Calculated properties

DFT (r2SCAN) gives Cd2ZnSSe2 (space group P3m1, trigonal) a formation energy per atom of -0.80 eV/atom.

MACE-MPA-0 (machine-learned potential) predicts that Pb4Be2S3Se3 (space group C2/m) has a formation energy per atom of -0.49 eV/atom.

MS-PBEl predicts that BaScMg (space group Imma, orthorhombic) (remark: doubtful: it includes the strain energy of another functional's geometry) has a formation energy per atom of 0.14 eV/atom.

hybrid DFT (HSE06) predicts that Ti3Ta2NbCu3Ru3 (space group Cmm2, orthorhombic) has a formation energy per atom of -0.34 eV/atom.

DFT (LDA) predicts that Ta4GeSi (space group I422) has a formation energy per atom of -0.45 eV/atom.

DFT (LDA) predicts that K3Ag3As2 (space group R-3m, rhombohedral) has a formation energy per atom of -0.37 eV/atom.

DFT-PBEsol gives Hf4AuGa (space group I422, tetragonal) a formation energy per atom of -0.37 eV/atom.

PET-OMAD-S (machine-learned potential) predicts that LiBaAs (space group P-6m2, hexagonal) has a formation energy per atom of -0.95 eV/atom.

PET-MAD-S 1.6 (machine-learned potential) predicts that Si3P4 (space group P31c, trigonal) has a formation energy per atom of -0.04 eV/atom.

SevenNet-l3i5 (machine-learned potential) predicts that MoCo4Rh2Ga (space group P4/mmm, tetragonal) has a formation energy per atom of -0.14 eV/atom.

PET-MAD-S 1.6 (machine-learned potential) gives Zr3CuAl3Ge2 (space group P-62m, hexagonal) a formation energy per atom of -0.62 eV/atom.

DFT (LDA) predicts that ZnGeSb (space group P-3m1, trigonal) has a formation energy per atom of 0.14 eV/atom.

rVV10 predicts that CdNS3 (space group R-3, rhombohedral) has a formation energy per atom of 0.07 eV/atom.

MACE-MPA-0+D3(BJ) (machine-learned potential) gives CsLiSnBr5Cl (space group P1, triclinic) a formation energy per atom of -1.45 eV/atom.

r²SCAN+D3(BJ)-ATM gives Au2Al2SSe3 (space group C2) (remark: doubtful: it includes the strain energy of another functional's geometry) a formation energy per atom of -0.63 eV/atom.

PET-OMAD-S (machine-learned potential) gives LaYGaSi (space group F-43m) a formation energy per atom of -0.57 eV/atom.

PET-OMAD-S (machine-learned potential) predicts that InAlZn2 (space group P4/mmm, tetragonal) has a formation energy per atom of 0.09 eV/atom.

SevenNet-l3i5 (machine-learned potential) gives Pt3Hg2 (space group P-3m1, trigonal) a formation energy per atom of 0.10 eV/atom.

OFR2 predicts that Mo2N (space group Pnnm, orthorhombic) (remark: doubtful: it includes the strain energy of another functional's geometry) has a formation energy per atom of -0.40 eV/atom. As measured, Mo2N (I41/amd) has a formation enthalpy of -81.9 kJ/mol (at 298 K, by combustion calorimetry).

SCAN+rVV10 predicts that Mn2InAl (space group P4/mmm) (remark: doubtful) has a formation energy per atom of -0.13 eV/atom.

DFT (LDA) predicts that Rh6Cu3SnSi2 (space group Immm, orthorhombic) (remark: doubtful: it includes the strain energy of another functional's geometry) has a formation energy per atom of -0.45 eV/atom.

WC gives Y2ZrO3 (space group I4/mmm) (remark: doubtful: it includes the strain energy of another functional's geometry) a formation energy per atom of -2.77 eV/atom.

hybrid DFT (HSE06) predicts that Ba2NiLi (space group R3m) has a formation energy per atom of 0.08 eV/atom.

DFT (r2SCAN) gives MgIn3O (space group Pm-3m, cubic) a formation energy per atom of -0.23 eV/atom.